* BiCu₂Sn (P3m1, #156): r²SCAN mean atomic volume 20 Å³/atom
* Br₆CrCs₂ (Fm3̄m, #225): optB88-vdW mean atomic volume 31 Å³/atom
* InGaSe2 (P4/mmm): GGA-PBEsol mean atomic volume 22 Å³/atom
* HgSSn₃Te₃ (R3m, #160): LDA mean atomic volume 27 Å³/atom
* CoNi₂Ta (P4/mmm, #123): SevenNet-l3i5 (machine-learned potential) mean atomic volume 12 Å³/atom
* O₆SbYZr (P3̄1m, #162): MACE-MPA-0 (machine-learned potential) mean atomic volume 14 Å³/atom
* C₆H₁₂O₆Re₂S₂ (P1̄, #2): rVV10 mean atomic volume 11 Å³/atom; vs expt.: volume = 11.32 Å³/atom (173 K, diffraction)
* Al₂As₂In₃P₃ (R3m, #160): PET-OMAD-S (machine-learned potential) mean atomic volume 24 Å³/atom
* AlAs₃Ga₃P (P3m1, #156), +1% biaxial strain in the (10-10) plane: GGA-PBEsol mean atomic volume 22 Å³/atom
* Cu₃Mg₂O₆Sb (R3̄c, #167), -0.8% biaxial strain in the (10-10) plane: MACE-MPA-0+D3(BJ) (machine-learned potential) mean atomic volume 12 Å³/atom
* tialite (Al₂O₅Ti), +2.4% biaxial strain in the (001) plane: rigid-ion Morse (force field) mean atomic volume 10 Å³/atom
* Co₂HfSc₂Zr₂ (P1, #1): PET-OMat-S (machine-learned potential) mean atomic volume 20 Å³/atom